Compound & Space group & Case & Theory & Remark & Result & experimental value \\
\hline
sulphur & P3$_{1}$21, trigonal & - & PBE+D3(BJ) & doubtful & volume 24 Å^3/atom & S (Fddd): volume = 25.76 Å³/atom (298 K, diffraction) \\
TiMo$_{2}$ & Fmmm, orthorhombic & Zr$_{Ti}$, 25% Zr & revPBE & - & density of electronic states g(E) within roughly 0.4 eV on either side of the Fermi level 0.942 states/eV per atom & - \\
CoPtSi$_{4}$(101) slab & P4/mmm, tetragonal & 12.8 Å film & DFT (LDA) & - & density of electronic states g(E) within roughly 0.2 eV on either side of the Fermi level 0.266 states/eV per atom & - \\
Ni2GaBi & Pmc21 & - & SevenNet-l3i5 (machine-learned potential) & - & K$_{0}$ 87 GPa & - \\
Sn3ZnO4 & Amm2 & sheet, 2 layers & PBE+D3(BJ) & - & cleavage energy 0.4 J/m2 & - \\
YScGa4N6 & Cm & C substituting for N (site 3 of 4), 16.7% C & PW91 & doubtful & total spin magnetic moment of the cell 0.281 μB; maximum spin magnetic moment on a single atom 0.063 μB & - \\
Cd$_{5}$MgS$_{5}$Se(10$\bar{1}$0) slab & P31m, trigonal & 12.4 Å film & HSE06@PBE & - & calculated minimum direct band gap 2.689 eV & - \\
HZn$_{2}$PO$_{5}$ & P$\bar{1}$, triclinic & Cu$_{Zn}$ (site 1 of 2), 1 in 8 & HSE03 & doubtful & calculated widest DOS gap near the Fermi level E$_{F}$ 3.786 eV & - \\
WGeSn & C2/m & (100) surface, 8.6 Å film & DFT (r2SCAN) & - & electron work function 4.5 eV & - \\
Hf$_{2}$Pd & - & (100)-oriented film, about 8 Å thick, with Ag for the outermost Pd & r²SCAN+D3(BJ) & - & electron work function 3.5 eV & - \\
Sr$_{2}$TiSnO$_{6}$ & P4/mmm, tetragonal & - & DFT (PBEsol) & - & enthalpy of formation -2.8 eV atom⁻¹ & - \\
In5Bi & R-3m & neutral In vacancy (10-fold site), 24-atom cell & vdW-DF-cx & - & density of electronic states g(E) within roughly 0.4 eV on either side of the Fermi level 0.439 states/eV per atom & - \\
CuCrS2 & R3m & neutral S interstitial, 28-atom cell, from the pure elements & DFT (r2SCAN) & - & E$_{f}$ 1.9 eV & - \\
diamond (carbon) & - & (111) surface, 14.4 Å film, hydrogen-capped & DFT (PBE) & - & CBM depth below vacuum 0.8 eV & - \\
HfPtSi$_{2}$(010) slab & Pmc2$_{1}$, orthorhombic & 6.8 Å film & DFT (r2SCAN) & - & electron work function 3.5 eV & - \\
gold(111) slab & Im$\bar{3}$m, cubic & 17.8 Å film & PBE+SOC & - & electron work function 4.8 eV & Au (Fm-3m): work function = 5.3 eV (single crystal, (111) face) \\
Ta$_{2}$VC$_{3}$ & Immm, orthorhombic & - & PET-OMat-S (machine-learned potential) & without LO-TO splitting & top zone-centre optical mode 689 1/cm & - \\
FeB-type TiSi & Pnma & - & DFT (PBE) & - & unit-cell parameter a 6.536 angstrom; length of lattice vector b 3.652 angstrom; c lattice constant 5.010 angstrom & a = 6.55, b = 3.64, c = 4.99 Å (published cell of synthetic TiSi, on the paper's own axes) \\
GaNaTe2(1 0 1) slab & I4/mcm, tetragonal & 13.0 Å film & DFT (PBEsol) & - & nearest-neighbor distance averaged over all atoms 2.761 angstrom; film thickness (nucleus to nucleus) 11.63 angstrom; shortest interatomic distance 2.469 angstrom & - \\
WSi$_{3}$C$_{4}$ & P$\bar{4}$3m, cubic & - & revPBE & - & density of electronic states g(E) within roughly 0.4 eV on either side of the Fermi level 0.522 states/eV per atom; mixing enthalpy with respect to F$\bar{4}$3m SiC and F$\bar{4}$3m WC 327.0 meV atom⁻¹ & - \\
BiSbSeTe2 & P-1 & neutral Sb vacancy, 30-atom cell & r²SCAN+D4 & doubtful & total spin magnetic moment of the cell 0.415 μB; maximum spin magnetic moment on a single atom 0.124 μB & - \\
TiSe2 & - & sheet & DFT (PBEsol) & - & calculated band gap 0.5 eV & - \\
Ba$_{2}$SrTiMoO$_{8}$ & R3m, rhombohedral & - & DFT (PBEsol) & - & enthalpy of formation -2.8 eV atom⁻¹ & - \\
monoclinic ZrO2 & P21/c & (001) surface, 7.8 Å film & revPBE & - & CBM depth below vacuum 3.0 eV & ZrO2 (phase not stated): electron affinity = 2.07 eV \\